When NSiTi₂ in R3̄m is calculated with PET-MAD-S 1.6 (machine-learned potential) (remark: without LO-TO splitting), the highest-frequency Γ mode without LO–TO splitting is 586 cm-1. We ran HSE06 hybrid DFT on As₄B₃Ga₃Sb₂ in P3m1 (on the lattice of Al3B3As4Sb2) (remark: doubtful) and found that its calculated E_g is 0.40 eV. We ran r2SCAN meta-GGA on Ag2Tl in Cmcm and found that its bulk modulus B_0 is 42 GPa. We ran OFR2 on Y4Pt4GaSn in P4/mbm (remark: doubtful: it includes the strain energy of another functional's geometry) and found that its formation energy per atom is -1.11 eV/atom. We ran HSE06 hybrid DFT on AlMg₂Zn in Amm2 and found that its calculated E_g is 0.00 eV. When xenon in P6₃/mmc is calculated with r2SCAN+D3(BJ), the calculated E_g (direct) is 6.940 eV. As measured, Xe (solid, Fm-3m) has a band gap of 9.3 eV (55 K). We ran PBEsol+D3(BJ)-ATM on carbon dioxide in P4₂/mnm (at 2 GPa) and found that its cell volume per atom is 12.4 Å³/atom. When CO2 (Pa-3) at ambient pressure is measured, the volume is 14.82 Å³/atom (150 K, diffraction). When TaNbInC in P-3m1 is calculated with DFT (PBEsol), the cell volume per atom is 15.4 Å³/atom. When HgPbSe₂ in P3m1 is calculated with PET-MAD-S 1.6 (machine-learned potential), the G_Hill is 12.21 GPa, the aggregate Young's modulus Y (VRH) is 33.12 GPa, the Poisson's ratio (Voigt–Reuss–Hill average) is 0.356, the longitudinal wave velocity of the polycrystalline aggregate is 2.652 km s⁻¹, the v_t (polycrystal) is 1.253 km s⁻¹ and the Θ_D (elastic) is 134.8 K. When Mg₂Rb₄SiSn in Amm2 is calculated with HSE06 hybrid DFT, the electron effective mass m* is 0.13 m_0. When C₂₄H₁₅F₆O₈PS₈ in P1̄ is calculated with SevenNet-l3i5+D3(BJ) (machine-learned potential), the cell volume per atom is 11.3 Å³/atom. We ran DFT (PBEsol) on CaYZn2Ga2 in P-3m1 and found that its cell volume per atom is 20.3 Å³/atom. When Al₂CaPo₄ in I422 is calculated with DFT (PBEsol), the formation energy per atom is -0.49 eV/atom. We ran SOGGA11 on Cs2SeS2 in Cmc21 (remark: doubtful: it relaxed to a cell whose proportions differ from the given one's by over 8%) and found that its cell volume per atom is 52.5 Å³/atom. When Cl₆CsK₄Rb in C2/m (on the lattice of CsRbK4Br6) is calculated with DFT-LDA, the calculated E_g (direct) is 4.624 eV. When Ge₂O₇Pb₂Zn in P4̄2₁m is calculated with sX-LDA, the calculated E_g is 3.25 eV. When Sc7Ni2Te2 in Imm2 (+3% uniaxial strain along [100]) is calculated with HSE06 hybrid DFT, the cell volume per atom is 21.8 Å³/atom. We ran HISS on C₂H₇N₃O₂ in P1̄ and found that its calculated E_g (direct) is 5.709 eV. We ran r2SCAN meta-GGA on Al₄IrNi₂Pt in I4mm (+3% uniaxial strain along [110], other dimensions held) and found that its nearest-neighbor distance averaged over all atoms is 2.556 Å, its shortest Ir nearest-neighbour distance is 2.554 Å and its longest Ir–neighbour distance in the first coordination sphere is 3.166 Å. We ran HSE06 hybrid DFT on AuP₂Si₄ in C2/m and found that its cell volume per atom is 17.7 Å³/atom. We ran WC on In6PAs5 in R3 (remark: doubtful: it includes the strain energy of another functional's geometry) and found that its formation energy per atom is -0.19 eV/atom. When C10H10I2CdN6O2 in P-1 is calculated with r2SCAN+D3(BJ) (remark: doubtful), the electron effective mass m* is 4.80 m_0. When Cu₅S₇Sn₂ in C2 (+2.4% biaxial strain in the (100) plane) is calculated with r2SCAN meta-GGA, the a is 11.75 Å, the unit-cell parameter b is 5.518 Å, the cell parameter along the c axis is 8.706 Å, the ρ is 4.652 g/cm³, the nearest-neighbor distance averaged over all atoms is 2.320 Å and the shortest Cu nearest-neighbour distance is 2.292 Å. In experiments on Cu5S7Sn2 (C2), a = 12.058, b = 5.406, c = 8.503 Å (293 K, synchrotron powder diffraction, on the paper's own axes). When Sr2AlNbO6 in Fm-3m (+3.6% uniaxial strain along [111], other dimensions held) is calculated with DFT (PBEsol), the electron effective mass m* is 0.88 m_0.